[CHGNet 0.3.0 (machine-learned potential)] Pb₃SnSe₄ (R3̄m, No. 166), (0001) plane strained biaxially by -1%: minimum optical phonon frequency ω_min at the Γ point (imaginary modes negative) = 17.19 1/cm
[r2SCAN+D3(BJ)] InSBr (Pmn2₁, No. 31): mass per unit volume = 4.275 g/cm³, mean nearest-neighbour distance = 2.475 Å, cell length a = 3.969 Å, unit cell dimension b = 7.953 Å, unit cell dimension c = 5.581 Å, mean distance between the indium site and the 4 closest atoms = 2.493 Å
[DFT-r2SCAN] Ga2Al2N3As (Pmm2): V/N = 13.3 A^3/atom
[DD-RSH-CAM] NaCa₂AsO (P4/mmm, No. 123): computed energy band gap = 1.87 eV
[DFT-r2SCAN] CaAl₂Se₄ (I422, No. 97): static dielectric constant ε0 = 14.2
[DFT-r2SCAN] GePb₃ (I4̄2d, No. 122): mass per unit volume = 7.858 g/cm³, mean nearest-neighbour distance = 2.823 Å, cell length a = 6.670 Å, unit cell dimension c = 13.19 Å, mean distance between the lead site and the 4 closest atoms = 2.922 Å
[DFT-PBEsol] LaScO3 (P21/m): minimum optical phonon frequency ω_min at the Γ point (imaginary modes negative) = 104.0 1/cm, average high-frequency dielectric constant = 4.235, directionally averaged lattice thermal conductivity κL at 300 K = 5.689 W/(m K), mean κ_lat of the monoisotopic crystal at T = 300 K = 5.691 W/(m K), n∞ (orientational average) = 2.058; vs measured: LaScO3 (Pnma): refractive index 2.11 (film, ellipsometry at 400 nm)
[HISS] Mg₃Zn₄O₇ (R3m, No. 160), (0001) plane strained biaxially by +1%: computed energy band gap = 3.87 eV
[DFT-HSE06] KScTe2 (P63/mmc): average electron effective mass = 0.59 m0
[rev-vdW-DF2] MgGeN₂ (R3m, No. 160), +1% [0001] uniaxial strain: V/N = 12.2 A^3/atom
[HISS+SOC] SrRhP (P63/mmc): computed energy band gap = 0.00 eV
[PET-OMat-S (machine-learned potential)] RbKO (R3̄m, No. 166) (remark: doubtful: it relaxed to a cell whose proportions differ from the given one's by over 8%): minimum optical phonon frequency ω_min at the Γ point (imaginary modes negative) = 64.91 1/cm
[DD-RSH-CAM] KTlI₂ (R3m, No. 160), +1.5% [112̄0] uniaxial strain: computed smallest direct gap = 4.533 eV
[DFT-PBEsol] MgZnO₂ (P6₃mc, No. 186), at 3 gigapascals: V/N = 11.6 A^3/atom
[DFT-PBEsol] RbSnP (R3m, No. 160) (remark: doubtful): static dielectric constant ε0 = 12.4
[DFT-PBEsol] tetragonal MgH₂ (remark: doubtful): average linear CTE at 300 K = 3.889 ppm/°C, in-plane (⊥ c) coefficient of linear thermal expansion at 300 K = 2.140 ppm/°C, αc at 300 K = 7.389 ppm/°C, average Grüneisen parameter at 300 K = 0.297
[PET-OMat-S (machine-learned potential)] ErAl2 (P6/mmm): V/N = 20.4 A^3/atom
[PBEsol+D3] LaAgOSe (P4/nmm, No. 129), -1% [001] uniaxial strain: uniaxial normal stress (compression negative) = -0.727 GPa
[LDA (VWN)] MgZn₂O₃ (P3m1, No. 156), (0001) plane strained biaxially by +2%: computed energy band gap = 1.22 eV; vs measured: MgZn2O3 (alloy, P63mc): band gap 3.99 eV (film, optical transmission)
[MACE-MPA-0 (machine-learned potential)] Ca₂HgZn₃O₆ (P3m1, No. 156): G_VRH = 19.68 GPa, Young's modulus (Voigt–Reuss–Hill average) = 55.02 GPa, elastic tensor component C11 = 125.6 GPa, elastic tensor component C12 = 71.41 GPa, elastic tensor component C13 = 62.88 GPa, elastic tensor component C33 = 165.7 GPa
[DFT (LDA)] antiperovskite Sc3InN (Pm-3m), -3% uniaxial strain along [111]: minimum optical phonon frequency ω_min at the Γ point (imaginary modes negative) = 153.6 1/cm
[r2SCAN+D3(BJ)] Ag₃AlGa₂O₆ (C2/m, No. 12): average high-frequency dielectric constant = 5.486, n∞ (orientational average) = 2.342
[MS2] Cs₂Te₅ (C2/m, No. 12): average electron effective mass = 0.33 m0
[DFT-HSE06] KAlTe₂ (I4/mcm, No. 140): highest Gamma-point phonon wavenumber of the calculated cell = 348.9 1/cm